With TASK, we obtain for the (001) surface of NiWO4 (P21/c) (10.0 Å film) an E_vac − E_VBM of 6.39 eV. Calculations on Sr5Ge3 (I4/mcm) with TM (remark: doubtful: the average over energy may be far from the value at the Fermi level itself, and can even change the other way) yield a near-Fermi-level density of states (DOS, window half-width ≈ 0.4 eV) of 0.594 states/eV per atom. Calculations on a (100) slab of CdHg2S3 (I-4m2, no. 119) (4.1 Å slab) with MACE-MPA-0+D3(BJ) (machine-learned potential) yield a surface energy of 0.35 J/m². With LDA, we obtain for a neutral Si-on-Mo antisite defect (Si(Mo)) in MoSi (P4/nmm, no. 129) (32-atom supercell) a near-Fermi-level density of states (DOS, window half-width ≈ 0.4 eV) of 0.374 states/eV per atom. Calculations on a (001) slab of CrNi2 (I4/mmm, no. 139) (21.3 Å slab) with r2SCAN+rVV10 yield an E_vac − EF of 4.51 eV. With PBEsol, we obtain for a neutral vacancy on the Sb sublattice (V(Sb)) (4-fold site) in Nb4Co5Sb5 (I-4, no. 82) (28-atom supercell, elemental reference states) (remark: doubtful) an energy of formation of 5.57 eV. With r2SCAN, we obtain for a neutral native Zr interstitial (Zr(i)) in Zr5Ge2Sb (Fmmm, no. 69) (32-atom supercell) a near-Fermi-level density of states (DOS, window half-width ≈ 0.4 eV) of 0.699 states/eV per atom. Calculations on the (100) surface of MoCoNi2Si5 (I-4m2) (7.5 Å film) with vdW-DF2 yield a near-Fermi-level density of states (DOS, window half-width ≈ 0.2 eV) of 0.568 states/eV per atom. Calculations on a (11-20) slab of NaHS (R3m, no. 160) (15.5 Å slab) with HSE06 yield an E_vac − E_VBM of 6.11 eV. Calculations on a (10-10) slab of NiAuIn2 (P-3m1, no. 164) (7.2 Å slab) with r2SCAN yield a calculated band gap of 0.00 eV. With HSE06, we obtain for ScBN2 (P3m1, no. 156) a calculated band gap of 3.13 eV. With HSE06, we obtain for ordered ScIn0.8Ga0.2 (P4/mmm, no. 123) a calculated band gap of 0.00 eV. With r2SCAN+D3(BJ)-ATM, we obtain for K on the Bi site (K(Bi)) in Ba2BiTaO6 (R-3, no. 148) (1/4 substitution) a calculated width of the largest electronic gap close to EF of 2.820 eV and a calculated highest occupied to lowest unoccupied eigenvalue gap of 0.000 eV. In experiments on Ba2BiTaO6 (R-3), the band gap is 3.2 eV (film, 40 nm, optical absorption). Calculations on As substituting for Ge (9-fold site) in Ca5Ge3 (I4/mcm) (1 in 12) with LDA yield a near-Fermi-level density of states (DOS, window half-width ≈ 0.4 eV) of 0.372 states/eV per atom. With HSE06, we obtain for La2RhPtZn4 (Amm2) a near-Fermi-level density of states (DOS, window half-width ≈ 0.4 eV) of 0.389 states/eV per atom. Calculations on a two-dimensional (2D) nanosheet of InAlTe3 (R3m, no. 160) (1 monolayer) with HSE06+D3(BJ) yield a near-Fermi-level density of states (DOS, window half-width ≈ 0.2 eV) of 0.160 states/eV per atom.